When monoclinic La2Ti2O7 is calculated with vdW-DF-cx, the lattice constant a is 7.771 angstrom, the unit-cell parameter b is 5.525 angstrom, the unit-cell parameter c is 12.982 angstrom and the beta is 98.64 degrees. When it is measured, a = 7.809, b = 5.546, c = 13.014 Å (powder diffraction, on the paper's own axes).

We ran r2SCAN+rVV10 on Ce15B8N25 (R-3c) and found that its ΔHf is -1.66 eV per atom.

We ran r2SCAN-L on tetragonal RhGa3 (P4_2/mnm, No. 136) and found that its cell volume per atom is 18.0 Å3/atom. As measured, RhGa3 (Cmc21) has a volume of 15.56 Å³/atom (diffraction).

We ran MS2 on alpha-AgGaO2 (R-3m, No. 166) and found that its rigidity modulus μ of the isotropic aggregate is 49.3 GPa, its Young's modulus of a randomly oriented polycrystal is 134 GPa, its polycrystalline Poisson's ratio ν is 0.357, its elastic stiffness coefficient c11 is 250 GPa, its elastic stiffness coefficient c12 is 88.7 GPa and its elastic stiffness coefficient c13 is 81.3 GPa.

When zinc-blende ZnS (F-43m) is calculated with PBEsol, the lattice constant a is 5.356 angstrom. Experimentally, it has a = 5.42 Å (zinc blende, 300 K).

We ran MS2 on orthorhombic Bi6Cu3S10I (Pnma, No. 62) and found that its ΔHf is -0.30 eV per atom.

We ran r²SCAN on defect stannite HgIn2Te4 and found that its ΔHf is -0.41 eV per atom.

When hexagonal MnPtGa (P6_3/mmc, No. 194) is calculated with PBE0, the cell volume per atom is 15.5 Å3/atom. As measured, it has a volume of 15.08 Å³/atom (diffraction).